According to r2SCAN, LuOPZn in R-3m, #166 (uniaxial ε_[1-100] = -2.4%, ε_⊥ = 0) (remark: doubtful) has a static relative permittivity of 17.2.
According to r2SCAN, K2SnSe3 in P-1 (-0.5% biaxial strain in the (001) plane) has a static relative permittivity of 7.9.
At the PBEsol level, MgCdHgSe3 in Cm (remark: doubtful) shows a static relative permittivity of 12.8.
At the PBEsol level, GeO4Zr in Cmmm, #65 shows a static relative permittivity of 24.7.
According to r2SCAN, BK3P2 in C2/c, #15 has a static relative permittivity of 8.6.
According to PBEsol, Cs2CaCdP2 in P-4m2 (remark: doubtful) has a static relative permittivity of 13.1.
According to PBEsol, Rb2OsO2F4 in C2/m (+1.5% shear strain between [010] and [100]) (remark: doubtful) has a static relative permittivity of 8.6.
At the r2SCAN level, AgF4Sc in P4/mmm, #123 shows a static relative permittivity of 12.7.
According to r2SCAN, Cs2NaTaTe4 in I-42m, #121 has a static relative permittivity of 7.7.
At the PBEsol level, Br2ClRb3 in Immm, #71 shows a static relative permittivity of 5.5.
At the r2SCAN level, Ba2LaNbO6 in R-3, #148 shows a static relative permittivity of 60.4. In experiments on Ba2LaNbO6 (C2/m), the static permittivity is 45 (Hakki-Coleman resonator).
At the PBEsol level, monoclinic HfMo2O8 in C2/c, #15 (biaxially strained by -1% in the (001) plane) shows a static relative permittivity of 12.7.